hexagonal magnesium boron nitride, uniaxial strain ∥ [1-100]: -1.5% / DFT (r2SCAN) / average transverse strain 0.470 %
A15 triniobium tin (Pm-3n, No. 223), ε = +2% along [111], all other strain components zero / hybrid DFT (HSE06) / theoretical bandgap 0.00 eV [experiment: unstrained Nb3Sn (A15, Pm-3n): band gap 0 eV (a metal, no gap)]
SnGe5C2 (R3m) / DFT (PBEsol) / density of states within about 0.2 eV of the Fermi energy 0.106 states/eV per atom / modulus of rigidity (Hill average) 51.81 GPa / polycrystalline Young's modulus (Hill) 127.5 GPa / second-order elastic constant C11 144.4 GPa / second-order elastic constant C12 40.15 GPa / second-order elastic constant C13 34.44 GPa
RbKO (F-43m, No. 216) / DD-PBE0 / theoretical bandgap 3.88 eV
VFe4AlSi2 (R-3m, No. 166), -2.25% (10-10) biaxial strain / hybrid DFT (HSE06) / volume 10.2 Å3/atom
Ta2Mo2CN (Pm, No. 6) / SCAN / density of states within about 0.2 eV of the Fermi energy 0.393 states/eV per atom
Sr2CaO3 (P-3m1, No. 164), +0.5% (0001) biaxial strain / DFT (r2SCAN) / lowest zone-centre optic mode frequency (negative when imaginary) 100.3 1/cm / directionally averaged lattice thermal conductivity κL at 300 K 7.648 W/(m·K) / κ_lat ⊥ c at 300 K 7.696 W/(m·K) / c-axis κ_lat at 300 K 7.552 W/(m·K) / κl,avg (300 K, no isotope scattering) 7.678 W/(m·K)
NbWRuC3 (Amm2, No. 38) / HISS / density of states within about 0.2 eV of the Fermi energy 0.166 states/eV per atom
ordered Cs0.2Rb0.8F (C2/m, No. 12) / PBEsol+D3(BJ) / E_f -3.03 eV atom⁻¹
ordered Ba0.2Ca0.8O (C2/m, No. 12) / PET-OMAD-S (machine-learned potential) / volume 15.0 Å3/atom
Zr2InS (R3m, No. 160) / DFT (r2SCAN) / density of states within about 0.2 eV of the Fermi energy 0.508 states/eV per atom / Fermi-surface average of vF 4.160 10⁵ m/s / intraband plasma frequency ωp (isotropic average) 3.562 eV / bare in-plane plasma frequency ωp,ab 4.080 eV / Drude plasma frequency for light polarized along c 2.184 eV / ρ × λ (directional average) 17.05 10⁻¹⁶ Ω m²
ZnSnSe3 (R-3) / DFT (PBEsol) / volume 24.5 Å3/atom
ordered LuW0.5Mo0.5 (P4mm, No. 99) / DFT (LDA) / E_f 0.12 eV atom⁻¹
La2O3 (Pnma) / r2SCAN+D3(BJ)-ATM (remark: without LO-TO splitting) / maximum zone-center phonon frequency (no LO-TO splitting) 536 1/cm [experiment: La2O3 (P-3m1): highest zone-centre phonon 408 cm⁻¹ (single crystal, Raman spectroscopy)]
Mg3Pd6Ag2Au (C2/m) / PET-OMAD-S (machine-learned potential) / K0 131 GPa
B5N3PAs (Imm2, No. 44) / DFT (r2SCAN) (remark: doubtful) / direction-averaged hole mass mh (harmonic mean) 0.283 m_0